Computed values

We ran DFT (r2SCAN) on calcium metaniobate (CaNb2O6) (P21/c) and found that its mass per unit volume is 4.78 g/cc, its ΔE vs. competing phases is -31 meV per atom and its atomisation energy per atom is 6.68 eV atom⁻¹. Measurements on CaNb2O6 (Pbcn) find a density of 4.72 g/cm³.

We ran DFT (r2SCAN) on BaLa4Cu4FeO13 (P4/m) and found that its bulk elastic modulus is 146 GPa.

When Li3MgAu2 (P-3m1) is calculated with r2SCAN, intrinsic part, bands filled at 300 K, the σ_SH (r2SCAN) is 222 ħ/e S/cm and the r2SCAN spin Hall conductivity with spin polarization parallel to the spin current is 61 ħ/e S/cm.

When chalcopyrite silver aluminum sulfide is calculated with hybrid DFT (HSE06), the computed bandgap is 3.2 eV. Experiment gives it a band gap of 3.13 eV (single crystal, room-temperature gap).

We ran strained cells' stresses (r2SCAN+rVV10) on BaSr3Bi2O (I4mm) and found that its longitudinal elastic constant supplied to AMSET is 72 GPa.

When Ga8SbAs7 (F-43m) is calculated with hybrid DFT (HSE06), the computed bandgap is 0.9 eV.

We ran DFT (r2SCAN) on RaHo2PdO5 (P4/mbm) and found that its mass per unit volume is 9.80 g/cc and its ΔE vs. competing phases is 11 meV per atom.

We ran r2SCAN+U on Sr3FeTiO7 (I4mm) and found that its bulk elastic modulus is 146 GPa.

When GdMn6Ge6 (P6/mmm) is calculated with DFT (r2SCAN), the magnetic moment per atom is 0.4 μB/atom.

When bismuth manganite (BiMnO3) (C2/c) is calculated with r2SCAN+U, the volume per atom is 12 Å3/atom.

We ran DFT (r2SCAN) on the (10-14) RbTbTe2 surface (R-3m) and found that its surface energy is 0.3 J/m².

We ran a photodiode's simulation (drift-diffusion, with HSE06's gap and AMSET on r2SCAN's bands) on Cu2ZnSiSe2S2 (C2) (wavelength: 470, thickness: 400, diameter: 20, bias: 0.8, gap: HSE06, bands: semilocal) and found that its photodiode cut-off frequency is 23.75 GHz, its QE at 470 nm is 65 %, its bandwidth-efficiency product (BEP) is 15.522 GHz and its saturation photocurrent density is 5738.2 A/cm².

When the (001) InSn3Te4 surface (P4/mmm) is calculated with r2SCAN+rVV10, the surface energy is 0.3 J/m².

When Ga3BN4 (Pmn21) is calculated with DFT (r2SCAN), the ΔH_f is -0.7 eV atom⁻¹.

We ran DFT (r2SCAN) on Sc4HfN5 (I4/mmm) and found that its ΔH_f is -2.2 eV atom⁻¹.

When PdTl2 (I4/mcm) is calculated with the RPA on the bulk modulus (on r2SCAN's orbitals), the B_0 (RPA) is 75 GPa.

When BaAgSeF (P4/nmm) is calculated with DFT (r2SCAN), the volume per atom is 22 Å3/atom.

When PbGe3 (P-4m2) is calculated with DFT (r2SCAN), the mass per unit volume is 6.51 g/cc, the ΔE vs. competing phases is 174 meV per atom, the atomisation energy per atom is 3.44 eV atom⁻¹ and the N(E_F) is 0.08 per eV per atom.

When Nb3AuAl3 (Cmcm) is calculated with DFT (r2SCAN), the spin polarization of the current (negative for minority spin) is 0.00 %, the smallest principal plasma frequency is 2.32 eV, the max. eigenvalue of the ω_p tensor is 3.40 eV, the resistivity scaling figure of merit ρ_0 × λ is 23.6 10⁻¹⁶ Ω m², the resistivity × electron MFP, best axis is 17.8 10⁻¹⁶ Ω m² and the ρ × λ (worst-case axis) is 35.1 10⁻¹⁶ Ω m².

When Be2SnGeAs4 (I-4) is calculated with strained cells' levels (r2SCAN, without spin-orbit coupling), the deformation potential Ξ of the conduction band is 1.8 eV.

We ran HSE06, of the electrons alone, at long wavelengths on Ni2V4O9 (Cc) and found that its refraction index is 2.468 and its birefringence Δn is 0.096.

When Pd5Te7 (C2/m) is calculated with r2SCAN, for the best-conducting or the mean polarisation (remark: above a zero of ε1 at 3.83 eV that is too damped to count), the lowest plasmon resonance energy (max-conductivity or avg. polarization) is 17.03 eV.

When Heusler Co2ZrAl is calculated with DFT (r2SCAN), the mass per unit volume is 6.98 g/cc, the ΔE vs. competing phases is -86 meV per atom, the atomisation energy per atom is 5.20 eV atom⁻¹ and the N(E_F) is 0.24 per eV per atom.

When LiTiVO4 (P43) is calculated with HSE06, on the structure from r2SCAN+U, of the electrons alone, at long wavelengths, the n_HSE06 is 2.126 and the birefringence Δn calculated with HSE06 is 0.028.

We ran r2SCAN with the coupling to phonons on LiPd3In4 (R-3m) and found that its electronic heat capacity coefficient γ_el (r2SCAN functional) is 8.38 mJ/(mol K²).

When Cu2Al2Te3S (C2) is calculated with DFT (r2SCAN), the mass per unit volume is 4.98 g/cc, the ΔE vs. competing phases is 34 meV per atom and the atomisation energy per atom is 3.62 eV atom⁻¹.

When Cu2BeGeTe4 (I-4) is calculated with r2SCAN+rVV10, the mass per unit volume is 5.92 g/cc, the ΔE vs. competing phases is 10 meV per atom and the atomisation energy per atom is 3.47 eV atom⁻¹.

We ran r2SCAN+rVV10 on GaAl3 (Pm-3m) and found that its shear elastic modulus is 24 GPa and its Young's modulus of elasticity is 66 GPa.

When Pt4Cu3Ge (I4/mmm) is calculated with DFT (r2SCAN), the volume per atom is 14 Å3/atom.

When KLaSe2 (R-3m) is calculated with DFT (r2SCAN), the computed bandgap is 2.7 eV.

When RbNaO (P4/nmm) is calculated with r2SCAN+rVV10, the bulk elastic modulus is 43 GPa.

When BiZn2VO6 (P-1) is calculated with strained cells' levels (r2SCAN, without spin-orbit coupling), the deformation potential Ξ of the conduction band is 0.8 eV.